First-principles data

Compound, Space group, System, Functional, Remark, Result, experiment
MnFe2Ni, P4/mmm, +1.6% biaxial strain in the (001) plane, GGA-PBEsol, doubtful, average DOS within approximately ±0.2 eV of the Fermi level 1.037 states/eV per atom; mean magnitude of the group velocity on the Fermi surface 3.082 10⁵ m/s; spin polarization near the Fermi level 11.67 %; largest on-site spin moment 1.931 Bohr magnetons; strain energy per atom 4.456 meV/atom; mean biaxial stress (tension positive) 4.107 GPa, -
Ni2CoGe, "F-43m, No. 216", -, TASK, -, average DOS within approximately ±0.2 eV of the Fermi level 0.991 states/eV per atom; mean magnitude of the group velocity on the Fermi surface 2.209 10⁵ m/s, -
Ag3NbSeTe3, Ima2, -, HSE, -, configurational energy (R3m ordering taken as zero) 2.948 meV/atom, -
VCr2CoRh4, I4/mmm, at 1.5 GPa, GGA-PBEsol, "doubtful: the k-mesh, or the interpolation on it, may be too coarse", magnetization M 0.17 μB per atom, -
ordered MgW0.5Mo0.5, "P4mm, No. 99", -, PBEsol+DMFT, -, largest persistent d-electron local moment in the paramagnet 0.140 Bohr magnetons; highest instantaneous on-site magnetic moment of the d electrons 1.739 Bohr magnetons; mass enhancement m*/m 1.069, -
beta-molybdenum monoboride, "Cmcm, No. 63", -, PET-MAD-S 1.6 (machine-learned potential), -, average volume per atom 10.3 Å³/atom, MoB (I41/amd): volume = 10.23 Å³/atom (diffraction)
Cu6In2BiSb, "P-6m2, No. 187", -, r²SCAN, -, E_f 0.19 eV per atom, -
Ruddlesden–Popper Sr3Ti2O7, "I4/mmm, No. 139", -, rigid-ion Morse (force field), -, average volume per atom 13.1 Å³/atom, volume = 12.92 Å³/atom (diffraction)
Pb3CdSe4, "P4/mmm, No. 123", "(100) biaxial strain, ε = -2%", HSE, -, "calculated direct gap E_g,dir 0.575 eV", -
Li2AgAsSeS3, "Cm, No. 8", -, HSE12, -, "calculated direct gap E_g,dir 3.129 eV", -
ScMn2, Fd-3m, -, HISS, doubtful, average DOS within approximately ±0.2 eV of the Fermi level 0.949 states/eV per atom; shear modulus (VRH average) 36.67 GPa; Young's modulus (Voigt–Reuss–Hill average) 79.78 GPa; elastic stiffness coefficient c11 80.81 GPa; elastic stiffness coefficient c12 7.99 GPa; elastic stiffness coefficient c44 36.85 GPa, -
TiSiC2, P63mc, -, MACE-MPA-0 (machine-learned potential), -, shear modulus (VRH average) 57.19 GPa; Young's modulus (Voigt–Reuss–Hill average) 150.5 GPa; elastic stiffness coefficient c11 293.1 GPa; elastic stiffness coefficient c12 134.7 GPa; elastic stiffness coefficient c13 113.5 GPa; elastic stiffness coefficient c33 114.2 GPa, -
ScAgSe2, P-3m1, -, DFT-LDA, -, "calculated direct gap E_g,dir 1.136 eV", -
ordered Al0.5Ga0.5, "Cmcm, No. 63", lattice parameters set to AlSb values, HSE, doubtful, average DOS within approximately ±0.2 eV of the Fermi level 0.550 states/eV per atom; mean magnitude of the group velocity on the Fermi surface 9.680 10⁵ m/s, -
MoInO4, "P-3m1, No. 164", -, vdW-DF, doubtful, electron effective mass m* 3.04 mₑ, -
osmium(IV) chloride, "Cmmm, No. 65", -, r2SCAN+D3(BJ), -, magnetization M 0.00 μB per atom, -
Sc4GeTe3, "Pm-3m, No. 221", "(001) biaxial strain, ε = +2%", DFT-LDA, -, average volume per atom 23.5 Å³/atom, -
KNbO3, P4mm, +1% biaxial strain in the (110) plane, HSE, -, calculated bandgap 2.94 eV, -
Co4Pt5Cu, "P4/mmm, No. 123", "(001) biaxial strain, ε = +2%", DFT-LDA, -, strain energy per atom 10.72 meV/atom; mean biaxial stress (tension positive) 6.260 GPa, -
KCoAu3C6N6, P312, -, vdW-DF2, "doubtful: the run may have ended in a false, metastable or unconverged electronic or spin state", magnetization M 0.06 μB per atom, -
ordered In0.875Al0.125N, "Amm2, No. 38", -, r²SCAN, -, mass density 6.585 g/cm^3; ⟨d_NN⟩ 2.072 Å; unit-cell edge length a 6.966 Å; cell length b 6.957 Å; unit-cell parameter c 9.811 Å; average nearest-neighbor distance at the 4-coordinate N site 2.132 Å, -
B2 RuGa, -, "(001) biaxial strain, ε = -1.5%", r²SCAN, doubtful: the result may have an error that comes from the set-up or the analysis, lowest ω_opt(Γ) (< 0 if imaginary) 227.4 cm^-1, -
V2CrMo, "P4/mmm, No. 123", -, DFT-LDA, -, bulk modulus K 255 GPa, -
Pt5NiPdSi2, "I-4m2, No. 119", -, r²SCAN, -, mass density 13.93 g/cm^3; ⟨d_NN⟩ 2.430 Å; unit-cell edge length a 3.888 Å; unit-cell parameter c 18.87 Å; average nearest-neighbor distance at the 8-coordinate Pd site 2.713 Å, -
Cs3RbOI2, "Immm, No. 71", -, PBE0, -, calculated bandgap 2.69 eV, -
Zr2AgAuCd4, "Amm2, No. 38", -, MACE-MPA-0 (machine-learned potential), -, average volume per atom 20.9 Å³/atom, -
RhCo5, "P-62m, No. 189", -, r²SCAN, -, mass density 9.723 g/cm^3; ⟨d_NN⟩ 2.499 Å; unit-cell edge length a 4.391 Å; unit-cell parameter c 4.066 Å; average nearest-neighbor distance at the 12-coordinate Rh site 2.534 Å, -
MnRhAgSn, "F-43m, No. 216", -, BLYP, -, average DOS within approximately ±0.2 eV of the Fermi level 0.605 states/eV per atom; mean magnitude of the group velocity on the Fermi surface 5.131 10⁵ m/s; spin polarization near the Fermi level -17.58 %; largest on-site spin moment 3.795 Bohr magnetons, -
HfCrIr6, "P4/mmm, No. 123", -, GGA-PBEsol, -, average volume per atom 14.3 Å³/atom, -
Ag6Au2In, "Immm, No. 71", -, MACE-MPA-0 (machine-learned potential), -, average volume per atom 18.4 Å³/atom, -
Sr4Zr3O10, I4/mmm, +2% uniaxial strain along [100], r²SCAN, -, "calculated direct gap E_g,dir 3.952 eV", -
CaFeSi2, "Cmcm, No. 63", -, r²SCAN, -, calculated bandgap 0.00 eV, -